First-principles data

- Pb4S2SeTe in Cmmm, No. 65, -1% [010] uniaxial strain: PET-OMat-S (machine-learned potential) strain-induced change in total energy 1.095 meV per atom, uniaxial stress σ (positive in tension) -1.169 GPa
- ScBN2 in Cm, No. 8, ε_biax = -2% in the (001) plane: DFT (PBE) longest B bond length in the first coordination shell 1.719 Å, perpendicular strain ε_⊥ along the (001) normal 1.603 %
- MoFeIr2B2 in Pmn21: LAK net magnetic moment μ 0.36 μ_B/atom
- MgInAlO4 in R3m, +1.5% uniaxial strain along [0001]: DFT (PBE) theoretical direct gap E_g,dir 2.842 eV
- AlInAsSb in P3m1, No. 156: r2SCAN+D4 theoretical energy gap 0.39 eV
- InZn2LiTe4 in I-42m, No. 121, at p = 0.5 GPa: r2SCAN meta-GGA harmonic average of the effective mass of holes over crystal directions 0.299 mₑ
- In2TlP3 in I-4m2, No. 119: r2SCAN+D3(BJ) V/N 25.9 A^3/atom
- Sn4Ag4LaGd in P4mm, No. 99, ε_biax = +1% in the (110) plane: DFT (PBEsol) net magnetic moment μ 0.69 μ_B/atom
- MgSnO3 (magnesium metastannate) in P4mm, No. 99: GW (G0W0@PBE) theoretical energy gap 2.47 eV [lab value: MgSnO3 (phase not stated): optical gap = 3.38 eV (film, direct allowed, spray-deposited from 1:1 Mg:Sn solution, annealed at 500 C, Tauc plot)]
- WNbO4 in Cmmm, No. 65: DFT (PBE) average DOS within approximately ±0.2 eV of the Fermi level 0.478 states/eV per atom
- Ni5Pt2Fe in P4/mmm, No. 123, ε_biax = +1.5% in the (001) plane: DFT (PBEsol) V/N 11.9 A^3/atom
- AlGa3O6 in R3, +1% biaxial strain in the (0001) plane: PBE+D3 harmonic average of the effective mass of holes over crystal directions 1.658 mₑ, strain-induced change in total energy 2.771 meV per atom, average in-plane stress (tensile positive) 4.549 GPa
- Li2BaSrBr6 in P4/mmm: PET-MAD-S 1.6 (machine-learned potential) minimum optical phonon frequency ω_min at the Γ point (imaginary modes negative) -56.02 1/cm
- argutite (germanium oxide): MACE-MPA-0+D3(BJ) (machine-learned potential) relative energy E_rel (reference: P6222 structure) -139.9 meV per atom
- Ru2NbTa in P4/mmm, No. 123, +2.25% biaxial strain parallel to (001), zero out-of-plane strain: PET-OMAD-S (machine-learned potential) strain-induced change in total energy 24.52 meV per atom, average in-plane stress (tensile positive) 10.74 GPa
- In3GaSe4 in Cmmm: DFT (PBEsol) (remark: without LO-TO splitting) maximum zone-center phonon frequency (no LO-TO splitting) 146 1/cm
- NaGa4 in I4/mmm, +1% uniaxial strain along [001], other dimensions held: PET-OMat-S (machine-learned potential) (remark: without LO-TO splitting) maximum zone-center phonon frequency (no LO-TO splitting) 219 1/cm
- cubic La2O3 in Ia-3: PET-MAD-S 1.6 (machine-learned potential) minimum optical phonon frequency ω_min at the Γ point (imaginary modes negative) 70.05 1/cm
- MnTe2 in Pa-3: DFT-LDA (remark: doubtful) heat of formation -0.06 eV atom⁻¹ [lab value: formation enthalpy = -125 kJ/mol (at 298 K, from electromotive forces at 300–450 K)]
- beta-manganese(II) pyrovanadate, +2.4% [010] uniaxial strain: DFT (PBE) net magnetic moment μ 0.91 μ_B/atom
- In4BrClI2 in Cm, at 0.5 GPa: HSE06 hybrid DFT theoretical direct gap E_g,dir 1.336 eV
- BiSbTe3 in R3m, No. 160: PBE+D3(BJ) bulk elastic modulus 40 GPa
- wurtzite aluminium arsenide, -3% biaxial strain parallel to (10-10), zero out-of-plane strain: DFT (PBEsol) strain-induced change in total energy 23.97 meV per atom, average in-plane stress (tensile positive) -5.875 GPa
- TiHfPb2O6 in P4/mmm, No. 123: DFT (PBEsol) heat of formation -2.44 eV atom⁻¹
- TiZrMn2O6 in R3, No. 146, +1.5% uniaxial deformation along [1-100], cell otherwise fixed: DFT (PBEsol) (remark: doubtful) electron band mass 2.14 mₑ
- NiFe2 in I4/mmm, No. 139: DFT (PBE) average DOS within approximately ±0.2 eV of the Fermi level 0.804 states/eV per atom, Fermi-surface average of v_F 3.584 10⁵ m/s, spin polarization near the Fermi level -39.76 %, maximum spin magnetic moment on a single atom 2.542 μ_B
- Mo2LaLiO8 in I-4, No. 82: LAK electron band mass 3.85 mₑ
- 4H-zinc(II) sulfide: Stillinger-Weber (force field) energy relative to the R3m (form 1) phase 0.00 meV per atom
- β-trisilicon tetranitride, +0.5% [0001] uniaxial strain: r2SCAN meta-GGA V/N 10.4 A^3/atom [lab value: unstrained Si3N4 (P63/m): volume = 10.42 Å³/atom (diffraction)]
- Ni2Pt2GeSi3 in Pm, No. 6, +1.6% biaxial strain parallel to (100), zero out-of-plane strain: DFT (PBE) average DOS within approximately ±0.2 eV of the Fermi level 0.373 states/eV per atom, average in-plane stress (tensile positive) 5.108 GPa
- hexagonal iron monogermanide in P6/mmm, No. 191, non-spin-polarized: WC theoretical energy gap 0.00 eV [lab value: FeGe (hexagonal kagome (CoSn type), P6/mmm): band gap = 0 eV (metallic, no gap)]
- spinel copper thiochromite: DFT (PBEsol) average DOS within approximately ±0.4 eV of the Fermi level 0.386 states/eV per atom, spin polarization near the Fermi level 81.28 %, maximum spin magnetic moment on a single atom 2.600 μ_B